Calculated properties

tetragonal AuGaSn in I4mm, #107; PET-OMat-S (machine-learned potential); formation enthalpy: -0.06 eV/atom
monoclinic HfPtS₄ in P2/m, #10; MACE-MPA-0+D3(BJ) (machine-learned potential) (remark: without LO-TO splitting); highest-frequency Γ mode without LO–TO splitting: 340 1/cm
monoclinic manganese(II) tungstate in P2/c, #13; PBEsol; a: 4.747 angstrom; lattice constant b: 5.721 angstrom; lattice parameter c: 4.977 angstrom; ρ: 7.441 g/cm^3; average nearest-neighbor distance ⟨dNN⟩: 1.889 angstrom; lattice parameter β (conventional cell): 91.15 °; vs experiment: a = 4.824, b = 5.75, c = 4.99 Å (on the paper's own axes), density = 7.12 g/cm³ (huebnerite, natural mineral)
NiPSe3 in R3, +1.5% biaxial strain in the (0001) plane, other dimensions held; r2SCAN+rVV10; net magnetization: 0.00 μB per atom
V8Mn15B6 in Fm-3m; PBE; net magnetization: 0.03 μB per atom
hexagonal cadmium(II) fluoride in P6₂22, #180; r2SCAN; formation enthalpy: -2.14 eV/atom; vs experiment: CdF2 (Fm-3m): formation enthalpy = -700 kJ/mol (298 K, thermochemical tables)
rhombohedral B₅AlN₆ in R3, #146; r2SCAN; harmonic mean of the directional hole effective masses: 0.742 m_e
tetragonal Sr₂ZrSnO₆ in P4/m, #83; mBJ; calculated bandgap: 4.45 eV
WReO6 in Cmmm; PBEsol; formation enthalpy: -1.90 eV/atom
NiAs-type chromium antimonide in P6₃/mmc, #194, external pressure of 15 GPa; LDA; electronic density of states near the Fermi level (within about 0.2 eV): 0.776 states/eV per atom; spin polarization near EF: 21.44 %; maximum local spin moment: 1.971 Bohr magnetons; vs experiment: CrSb (hexagonal, P63/mmc) at ambient pressure: ordered moment = 2.7 μB (for Cr, neutron diffraction)
monoclinic MgSnZn₂O₄ in Cm, #8; LDA; cell volume per atom: 12.0 Å³/atom
tetragonal Rh₂NiAgAl₁₂ in I4/mmm, #139, external pressure of 4 GPa; PBEsol; a: 3.951 angstrom; lattice parameter c: 29.72 angstrom; ρ: 4.982 g/cm^3; average nearest-neighbor distance ⟨dNN⟩: 2.644 angstrom; minimum first-shell coordination distance d_min of Ag: 2.638 angstrom; maximum first-shell bond length around silver: 2.794 angstrom